CKN4Na3Si (space group Cm, No. 8); r2SCAN; low-frequency dielectric constant: 13.6
ordered BeCdS0.5Te1.5 (space group Pmm2, No. 25); GLLB-SC; m_e*: 0.18 m₀
ordered Cu2Sn0.5Si0.5S3 (space group Cm, No. 8); HSE06; calculated energy band gap: 1.54 eV [experiment: Cu2Sn0.5Si0.5S3 (alloy, Cc): band gap 1.4 eV]
LaHTe2 (space group P21/m); SevenNet-0 (machine-learned potential) (remark: doubtful: it relaxed to a cell whose proportions differ from the given one's by over 8%); cell volume per atom: 31.5 Å3/atom
CdI6Pb2 (space group P-31m, No. 162), -2.25% biaxial strain parallel to (0001); HSE06+D3; out-of-plane strain normal to (0001): 1.961 %
Ga2MgSrZn (space group I-4m2, No. 119), under 4 GPa; HSE06; calculated energy band gap: 0.00 eV
Cu2NiP4PtSr4 (space group Imm2, No. 44); LDA (remark: doubtful: it includes the strain energy of another functional's geometry); E_mix (ref. Sr2NiCuP2 and Sr2PtCuP2, both P-6m2): -6.908 meV/atom
BeCdSe2 (space group Cm, No. 8); HSE06; calculated min. direct gap: 2.485 eV
NiAs-type ScTe, +1% biaxial strain parallel to (11-20); HSE06 (remark: without LO-TO splitting); highest optical phonon frequency at Γ: 211 cm-1
Si2Sr (space group P6_3/mmc, No. 194); r2SCAN; a-axis length: 3.977 Å; unit-cell parameter c: 10.18 Å; ρ: 3.423 g/cm^3; ⟨d_NN⟩: 2.659 Å [experiment: Si2Sr (phase not stated): density 3.35 g/cm³ (cubic)]
ordered IrGa0.75Al0.25 (space group P4/mmm, No. 123); PET-OMat-S (machine-learned potential); elastic constant C44: 83.36 GPa; ν_H: 0.374; longitudinal sound speed in the polycrystalline material: 4.465 km s⁻¹; polycrystalline transverse sound velocity: 2.006 km s⁻¹; Debye temperature Θ_D from the average sound velocity: 278.5 K
Heusler InNi2Ti; RPA@r2SCAN; formation energy: -0.36 eV atom⁻¹ [experiment: formation enthalpy -114 kJ/mol (by high-temperature direct reaction calorimetry)]
ordered Ba0.5Sr0.5GeO3 (space group Fm-3m, No. 225); PBEsol; compression modulus: 171 GPa
B3InN4 (space group Cm, No. 8), +0.5% biaxial strain parallel to (001); PBEsol on HSE06 bands with spin–orbit coupling; isotropically averaged electron mobility μ_e at room temperature: 115.8 cm²/(V s); average electron mobility in the strained plane at room temperature: 89.28 cm²/(V s); 300 K electron mobility, perpendicular to the plane of strain: 169.0 cm²/(V s); one-third of the trace of the hole mobility tensor at room temperature: 13.52 cm²/(V s); mean mobility of holes parallel to the strained plane at room temperature: 18.65 cm²/(V s); 300 K hole mobility in the direction normal to the strained plane: 3.260 cm²/(V s)
GaNbO4 (space group C2/m, No. 12); r2SCAN; low-frequency dielectric constant: 15.1
CdNa2Se2 (space group P3m1, No. 156); SOGGA; harmonic average of the effective mass of holes over crystal directions: 0.239 m₀